Computed values

DFT (PBEsol) gives Al2B2N3Sb (Amm2) (at 6 GPa) a density of states within about 0.2 eV of the Fermi level of 0.162 states/eV per atom.
DFT (PBE) predicts that intermetallic NbCo2 (#181) (pressure: 4.5 GPa) has a density of states within about 0.2 eV of the Fermi level of 1.220 states/eV per atom, a spin polarisation near the Fermi level of -34.38 % and a largest spin moment on one atom of 0.223 μB.
r2SCAN meta-GGA predicts that Tl2FeO2 (Ibam) has a magnetic moment of 0.0 μB per atom.
DFT (PBE) predicts that Ba3ZrTi2Se9 (barium zirconium titanium selenide) (#99) (-1.2% equibiaxial strain in (100)) has a density of states within about 0.4 eV of the Fermi level of 0.271 states/eV per atom.
MACE-MPA-0 (machine-learned potential) gives Sr2AlNbO6 (strontium aluminum niobium oxide) (#123) (remark: without LO-TO splitting) a highest zone-center phonon of 695 cm⁻¹.
r2SCAN meta-GGA predicts that In5GaN6 (indium gallium nitride) (#115) has a volume of 15 Å³ per atom.
PET-OMAD-S (machine-learned potential) predicts that Zr3P2S3 (P-62m) (-0.5% uniaxial strain along [0001]) has an energy relative to the unstrained cell of 0.213 meV/atom and a uniaxial stress, positive in tension of -0.685 GPa.
SCAN gives intermetallic Ni3Cu3Sn2 (#25) a density of states within about 0.2 eV of the Fermi level of 0.524 states/eV per atom.
DFT (PBEsol) predicts that a two-dimensional structure of MoS3 (molybdenum sulfide) has an electron affinity of 5.4 eV.
HSE06 hybrid DFT gives Sc4InAl3N8 (scandium indium aluminum nitride) (#12) (uniaxially strained by +1% along [100]) a theoretical band gap of 2.2 eV.
DFT (PBEsol) gives SiGe3 (#115) (+1.2% equibiaxial strain in (001)) (remark: without LO-TO splitting) a highest zone-center phonon of 388 cm⁻¹.
rVV10 predicts that NbWTa2S3Te3Se2 (P3m1) (-1% biaxial strain in the (0001) plane) has a theoretical band gap of 0.0 eV.
rSCAN predicts that CoPd3 (P4/mmm) has a magnetic moment of 0.8 μB per atom. In the lab, CoPd3 (phase not stated) shows a saturation moment per atom of 0.85 μB (extrapolated to 0 K and infinite field, magnetic induction).
GFN1-xTB (tight binding) predicts that Mo4S7Se (#156) (-3% equibiaxial strain in (0001)) (remark: doubtful: it relaxed to a cell whose proportions differ from the given one's by over 8%) has a theoretical smallest direct gap of 1.102 eV.
r2SCAN meta-GGA predicts that FeZnTe2 (iron zinc telluride) (#115) has a magnetic moment of 0.0 μB per atom.
DFT (PBEsol) predicts that Pb2BiTaO6 (lead bismuth tantalum oxide) (#38) (+1.5% equibiaxial strain in (100)) has a longest distance from Ta to its first shell of neighbours of 1.912 Å and a strain normal to the (100) plane of -0.956 %.
DFT (PBE) predicts that zinc-blende ZnS has a volume of 20 Å³ per atom. When it is measured, the volume is 19.78 Å³/atom (diffraction).
LDA (VWN) predicts that Al6P5As (#156) has a theoretical smallest direct gap of 2.136 eV.
DFT (PBE) gives NbMoO5 (niobium molybdenum oxide) (#38) (pressure: 2 GPa) a lattice constant a of 3.811 Å, a lattice constant b of 3.838 Å, a lattice constant c of 13.02 Å, a density of 4.688 g/cm³, a mean distance to the nearest neighbour of 1.901 Å and a shortest distance from O to its first shell of neighbours of 1.816 Å.
revTPSS predicts that ZnFeGa4O8 (zinc iron gallium oxide) (#216) (pressure: 9 GPa) has a magnetic moment of 0.3 μB per atom.
DFT (PBE) predicts that CdHgS2 (P-4m2) has a bulk modulus of 52 GPa.
r2SCAN meta-GGA predicts that intermetallic LiTaRu2 (#225) (lattice fixed to that of LiWRu2) has a density of states within about 0.2 eV of the Fermi level of 0.728 states/eV per atom, a mean Fermi velocity of 4.343 10⁵ m/s, a shear modulus (Hill average) of 75.87 GPa, a Young's modulus (Hill average) of 205.3 GPa, an elastic constant C11 of 346.6 GPa and an elastic constant C12 of 175.9 GPa.
optB88-vdW gives InBP2 (#156) a density of states within about 0.4 eV of the Fermi level of 0.096 states/eV per atom.
r²SCAN+SOC gives zinc-blende SnGe (remark: doubtful: it includes the strain energy of another functional's geometry) a formation energy of 0.0 eV per atom.